BaCa2Ti3O9 (Cmmm)
functional: rigid-ion Morse (force field)
minimum optical phonon frequency ω_min at the Γ point (imaginary modes negative): 77.02 cm⁻¹

BaHf2O6Sr (P4/mmm)
functional: PBE
atomic volume: 14.5 Å³ per atom

AsGaInN (R3m)
functional: PBE
calculated density: 5.728 g/cc
nearest-neighbor distance averaged over all atoms: 2.275 Å
length of lattice vector a: 3.727 Å
length of lattice vector c: 19.77 Å
mean distance between the nitrogen site and the 4 closest atoms: 2.199 Å

Ge6Si5Sn (Cm)
functional: MACE-MPA-0 (machine-learned potential)
minimum optical phonon frequency ω_min at the Γ point (imaginary modes negative): 62.44 cm⁻¹

Cd2SSe (R3m), -3% equibiaxial strain in (0001)
functional: PBEsol
calculated direct band gap: 0.499 eV

SSe3W2 (P-3m1)
functional: HSE06@PBE
calculated bandgap energy: 1.02 eV

Mo2S3Se (P3m1)
functional: r2SCAN
remark: doubtful: it includes the strain energy of another functional's geometry
enthalpy of formation: -0.92 eV/atom

TaWN2 (P-3m1)
functional: PBEsol
D(E) averaged from about 0.2 eV below to about 0.2 eV above E_F: 0.411 states/eV per atom
mean carrier speed at the Fermi energy: 5.995 10⁵ m/s

H (Cmce)
functional: rev-vdW-DF2
remark: doubtful
atomic volume: 11.8 Å³ per atom

AsGa4P3 (Amm2)
functional: AM05
enthalpy of formation: -0.38 eV/atom

eta-Cu2In (P63/mmc)
functional: AM05
atomic volume: 14.7 Å³ per atom

Ba2O6PbTi (P4/mmm)
functional: PBEsol
remark: without LO-TO splitting
highest phonon wavenumber at q = 0 (without LO–TO splitting): 696 cm⁻¹

Ca2LaFeO6 (R-3)
functional: PET-OMat-S (machine-learned potential)
stiffness matrix element C44: 42.07 GPa
isotropic Poisson ratio (VRH): 0.302
longitudinal wave velocity of the polycrystalline aggregate: 6.062 km s⁻¹
S-wave velocity of the polycrystalline material: 3.231 km s⁻¹
θ_D from elastic constants: 449.7 K

LuCr4Al8 (I4/mmm), at 4 GPa
functional: PBE
D(E) averaged from about 0.4 eV below to about 0.4 eV above E_F: 0.732 states/eV per atom

AlBNP (R3m)
functional: PBEsol
enthalpy of formation: -0.82 eV/atom

Fe8O16VZn3 (P-4m2)
functional: PBE+U
length of lattice vector a: 6.043 Å
length of lattice vector c: 8.557 Å

MoSi2-type Ni2Ta, pressurized to 10 GPa
functional: PET-MAD-S 1.6 (machine-learned potential)
minimum optical phonon frequency ω_min at the Γ point (imaginary modes negative): 191.3 cm⁻¹

α-PbO2-type stannic oxide (Pbcn)
functional: PBE
minimum optical phonon frequency ω_min at the Γ point (imaginary modes negative): 133.7 cm⁻¹

polar orthorhombic zirconium dioxide, [001] axis strained uniaxially by +0.8%
functional: PBE
low-frequency dielectric constant: 29.3
experiment: unstrained ZrO2 (phase not stated): static permittivity = 24

Ag2GaInTe4 (Fmm2)
functional: r2SCAN+D4
atomic volume: 31.8 Å³ per atom

C6Si5Sn (R3), [1-100] axis strained uniaxially by -0.75%
functional: PET-OMat-S (machine-learned potential)
atomic volume: 11.3 Å³ per atom

hexagonal GeSb2Te4 (R-3m)
functional: PBEsol
atomic volume: 29.5 Å³ per atom

Al2BrP, freestanding sheet
functional: PBE+D3(BJ)
E_vac − E_CBM: 4.18 eV

Ni4GeSi3 (Pm)
functional: PET-OMat-S (machine-learned potential)
remark: without LO-TO splitting
highest phonon wavenumber at q = 0 (without LO–TO splitting): 392 cm⁻¹

Ge2Ga2Te5 (R3m), -0.75% biaxial strain in the (0001) plane
functional: rev-vdW-DF2
atomic volume: 27.1 Å³ per atom

InAlO3 (R-3c)
functional: r2SCAN
remark: without LO-TO splitting
highest phonon wavenumber at q = 0 (without LO–TO splitting): 724 cm⁻¹

cubic perovskite LaO3Sc (Pm-3m)
functional: MACE-MPA-0 (machine-learned potential)
atomic volume: 13.5 Å³ per atom
experiment: LaO3Sc (Pnma): volume = 13.31 Å³/atom (diffraction)

AlCNi3 (Pm-3m), using the MgCNi3 cell parameters
functional: PBE
remark: without LO-TO splitting
highest phonon wavenumber at q = 0 (without LO–TO splitting): 586 cm⁻¹

NiSi2 (Fm-3m), -4.5% uniaxial strain along [001]
functional: PBE
remark: without LO-TO splitting
highest phonon wavenumber at q = 0 (without LO–TO splitting): 373 cm⁻¹

Li2Sr (Fd-3m)
functional: PBEsol
atomic volume: 31.3 Å³ per atom

W3MoSSe7 (P3m1), +1% biaxial strain in the (0001) plane
functional: optB88-vdW
directionally averaged hole effective mass (harmonic mean): 0.932 m0

FeMnPt6 (P4/mmm), +0.8% equibiaxial strain in (100)
functional: SCAN
magnetization M: 1.16 μB/atom